First-principles data

compound & space group & case & functional & remark & result & lab value \\
\hline
CeB6 & Pm-3m & no spin & PBE & - & ΔE$_{f}$ -0.51 eV/atom & CeB6 (Pm-3m): formation enthalpy = -351.6 kJ/mol, or -0.5206 eV/atom (298 K) \\
iridium boride Ir$_{10}$B & P3m1 & - & r2SCAN & - & net spin moment 0.00 μ_B/atom & - \\
cerium iridium silicide CeIrSi & P2$_{1}$3 & - & r2SCAN & - & crystal density 9.38 g cm⁻³; formation energy with respect to competing phases -5 meV per atom; E$_{coh}$ per atom 6.30 eV/atom; DOS(E$_{F}$) 0.62 per eV per atom & - \\
AgSnSbTe$_{3}$ & Imm2 & - & r²SCAN+rVV10 & - & crystal density 6.97 g cm⁻³; formation energy with respect to competing phases 22 meV per atom; E$_{coh}$ per atom 2.98 eV/atom; DOS(E$_{F}$) 0.10 per eV per atom & - \\
AgCuF5 & P-1 & - & HSE06 & - & computed E$_{g}$ 1.87 eV & - \\
TbCd$_{2}$ intermetallic & P6/mmm & - & r2SCAN & 4f levels left out & computed E$_{g}$ 0.00 eV & - \\
AgFe3Se5 & C2221 & - & HSE06 & - & computed minimum vertical gap between the valence and conduction bands 1.08 eV & - \\
potassium nitride KN$_{3}$ & P2/m & - & r²SCAN+rVV10 & - & ΔE$_{f}$ -0.22 eV/atom & KN3 (I4/mcm): formation enthalpy = -1.4 kJ/mol (298 K) \\
scandium nickel silicide ScNiSi & Pnma & - & PBE & - & crystal density 4.87 g cm⁻³; formation energy with respect to competing phases -46 meV per atom; E$_{coh}$ per atom 5.37 eV/atom; DOS(E$_{F}$) 0.49 per eV per atom & - \\
rubidium strontium sulfide Rb$_{34}$Sr$_{7}$S$_{24}$ & P1 & - & r2SCAN & - & crystal density 2.95 g cm⁻³; formation energy with respect to competing phases 43 meV per atom; E$_{coh}$ per atom 3.11 eV/atom & - \\
sodium lithium arsenide Na$_{2}$LiAs & F$\bar{4}$3m & - & r2SCAN & - & volume 19.3 Å³/atom & - \\
VSbO$_{4}$ & P$\bar{4}$2$_{1}$m & - & r2SCAN & - & net spin moment 0.00 μ_B/atom & - \\
TiCrBe$_{2}$ intermetallic & P4/mmm & - & r2SCAN & - & net spin moment 0.36 μ_B/atom & - \\
calcium vanadium oxide CaV$_{2}$O$_{6}$ & C2/m & - & r2SCAN & - & crystal density 3.10 g cm⁻³; formation energy with respect to competing phases -12 meV per atom; E$_{coh}$ per atom 5.98 eV/atom & - \\
ScPt$_{2}$Be$_{3}$ intermetallic & P6/mmm & - & r2SCAN & - & volume 13.3 Å³/atom & - \\
Zn$_{2}$(OH)$_{4}$·5H$_{2}$O & P1 & - & r²SCAN+rVV10 & - & ΔE$_{f}$ -1.14 eV/atom & - \\
P$_{2}$S$_{9}$ & P1 & - & r²SCAN+D4 & - & crystal density 2.08 g cm⁻³; formation energy with respect to competing phases 91 meV per atom & - \\
CaH(NH$_{2}$) & Pnma & - & r2SCAN & - & volume 10.9 Å³/atom & - \\
CrSBr & I4$_{1}$md & - & PBE & - & volume 22.0 Å³/atom & - \\
CrMoO3 & R-3 & - & HSE06 & - & maximum atomic magnetic moment μ$_{max}$ 2.40 μ_B; saturation magnetization 0.00 T & - \\
MoNiPt intermetallic & Imm2 & - & r2SCAN & - & compression modulus 277 GPa & - \\
sodium mercury tin sulfide Na$_{2}$HgSnS$_{4}$ & Pmn2$_{1}$ & - & r2SCAN & - & volume 27.2 Å³/atom & - \\
barium rhodium oxide BaRhO$_{3}$ & Pnma & - & PBE & - & volume 15.0 Å³/atom & BaRhO3 (P63/mmc): volume = 13.78 Å³/atom (diffraction) \\
copper uranium nitride CuU$_{3}$N$_{6}$ & P2$_{1}$/m & - & r2SCAN & - & maximum atomic magnetic moment μ$_{max}$ 0.84 μ_B & - \\